Al₂CaSe₂S₂ (space group Cccm)
functional: r²SCAN
net spin moment: 0.0 Bohr magnetons per atom

(100)-oriented Hg₃MgSe₄ surface (space group P4̄3m)
functional: r2SCAN+rVV10
remark: may be polar
surface energy: 1.3 J/m2

Cr₃GeN (space group P4̄2₁m)
functional: GGA-PBEsol
remark: the magnetic order is undecided
net spin moment: 0.1 Bohr magnetons per atom

(001)-oriented AlW₃V₄ surface (space group Pmmm)
functional: r²SCAN
remark: on the VW side of (001), next to V and W
r²SCAN barrier height ΔE‡ for dissociating adsorbed H₂O: 0.29 eV
final-state energy for H₂O dissociation onto adjacent sites (r2SCAN): -2.76 eV

SnNaSbTe₃ (space group Imm2)
functional: r2SCAN+rVV10
D_calc: 5.79 g/cm^3
energy above the lowest-energy combination of other phases: 1 meV/atom
cohesive energy: 2.93 eV atom⁻¹
total density of states (TDOS) at E_F: 0.06 per eV per atom

TiNb6Mo3 (space group C2/m)
functional: r²SCAN
formation energy from the elements: -0.1 eV atom⁻¹

N₄S₄O₂ (space group P2₁/c)
functional: the study of doping limits (r2SCAN+rVV10, against HSE06's band edges)
depth of the n-type pinning level below the bottom of the conduction band: 0.29 eV
p-type pinning energy relative to the VBM: 0.94 eV

CuAl2-type NiZr₂, compare: mixture
functional: DFT-LDA
volume V calculated within the local density approximation (LDA): 17.15 Å^3/atom
LDA formation energy: -0.361 eV atom⁻¹
experiment: volume 18.32 Å³/atom (diffraction), formation enthalpy -93.61 kJ/mol (298 K, direct synthesis calorimetry)